Q: What does DFT-PBEsol give for a 2D sheet of ZrSnSe4?
A: The nearest-neighbor distance averaged over all atoms is 2.682 angstrom, the vertical distance between the top and bottom atoms is 3.196 angstrom, the a-axis length is 3.712 angstrom, the lattice parameter b is 6.671 angstrom and the mean distance between the tin site and the 6 closest atoms is 2.718 angstrom.

Q: What does DFT-PBE give for WMo3S8 [P-6m2] (+2% biaxial strain in the (0001) plane)?
A: The electron effective mass m* is 0.61 m_0.

Task: estimate the DFT-PBEsol result for Bi2AlGa [P3m1].
Answer: wavenumber of the lowest-lying optical phonon at the Brillouin zone centre (negative if imaginary) 25.38 cm^-1

Q: What does SevenNet-l3i5 (machine-learned potential) give for CuMg4O5 [I4/mmm]?
A: The average volume per atom is 9.6 Å³ per atom.

Task: estimate the rigid-ion Morse (force field) result for Zn5MgO6 [Cm].
Answer: average volume per atom 11.7 Å³ per atom

Q: What does r2SCAN+rVV10 give for VAlMg2O6 [Cc]?
A: The computed minimum direct energy gap is 3.347 eV.

Q: What does DFT-PBE give for GaAs [P63/mmc]?
A: The DOS near EF (about ±0.2 eV) is 0.448 states/eV per atom and the relative energy vs. the sphalerite-type polymorph is 335.2 meV/atom.

Task: estimate the DFT-PBEsol result for AlGa2InO6 [R3] ([1-100] axis strained uniaxially by -0.5%).
Answer: average volume per atom 10.1 Å³ per atom

Q: What does PET-OMat-S (machine-learned potential) give for In2AuAg5 [C222] ([010] axis strained uniaxially by +1.6%)?
A: The E_strained − E_unstrained is 0.662 meV/atom and the applied uniaxial stress (σ > 0 for tension) is 0.642 GPa.

Q: What does DFT-PBEsol give for FeCo [Cmmm] (-2% isotropic strain within the (001) plane)?
A: The average volume per atom is 10.8 Å³ per atom.
As measured, unstrained FeCo (Pm-3m) has a volume of 11.66 Å³/atom (diffraction).

Q: What does DFT-PBEsol give for Sr2BiTaO6 [I4/m]?
A: The hole effective mass (harmonic mean over directions) is 0.470 m_0.

Task: estimate the DFT-PBE result for CaRbBr2I [Pmma] ([001] axis strained uniaxially by +2.4%).
Answer: E_strained − E_unstrained 1.347 meV/atom and applied uniaxial stress (σ > 0 for tension) 0.463 GPa

Q: What does DFT (LDA) give for TaNb2C3 [Immm] (+1% biaxial strain in the (001) plane)?
A: The average volume per atom is 11.0 Å³ per atom.

Q: What does PBE+D3 give for wurtzite aluminum antimonide [P6_3mc] (+0.75% isotropic strain within the (0001) plane)?
A: The electron effective mass m* is 0.15 m_0.
When unstrained AlSb (zincblende, F-43m) is measured, the electron mass is 0.4 m_e.

Task: estimate the LAK result for MnLaSi2 [Cmcm] (+2.4% isotropic strain within the (100) plane).
Answer: magnetization M 0.84 μ_B/atom
In experiments on MnLaSi2 (Cmcm), the net moment is 0.45 μB/atom (extrapolated to infinite field, at 4.2 K, by magnetic measurements, on a polycrystal).

Task: estimate the GFN1-xTB (tight binding) result for W2S3Se [P-3m1] (remark: without LO-TO splitting).
Answer: highest Γ-point phonon frequency 447 cm^-1

Q: What does r2SCAN+D3(BJ) give for Ga2S2Te [I4_1md]?
A: The volumetric mass density is 4.346 g/cm3, the nearest-neighbor distance averaged over all atoms is 2.341 angstrom, the a-axis length is 7.073 angstrom, the c is 10.12 angstrom and the mean distance between the gallium site and the 2 closest atoms is 2.313 angstrom.

Q: What does rev-vdW-DF2 give for Pt3S2Se4 [C2/m]?
A: The computed band gap is 0.00 eV.

Task: estimate the SevenNet-0 (machine-learned potential) result for fcc gallium.
Answer: relative energy E_rel (reference: Cmce structure) 20.27 meV/atom

Task: estimate the DFT (LDA) result for InPdAg2Au [R3m] (-1.2% isotropic strain within the (0001) plane).
Answer: DOS near EF (about ±0.2 eV) 0.309 states/eV per atom

Q: What does rev-vdW-DF2 give for GaInBN3 [Cmcm]?
A: The average volume per atom is 11.6 Å³ per atom.

Q: What does DFT-PBEsol give for Ba3B2As4 [P2_12_12_1] (at 6 GPa)?
A: The maximum first-shell bond length around boron is 1.883 angstrom and the relative change in volume ΔV/V0 is -15.94 %.

Task: estimate the PW91 result for Al2AgNi [R3m] (+1.5% isotropic strain within the (0001) plane).
Answer: average volume per atom 15.3 Å³ per atom

Task: estimate the PBE+U result for NiInCa2O5 [Ima2].
Answer: ΔEf -2.27 eV atom⁻¹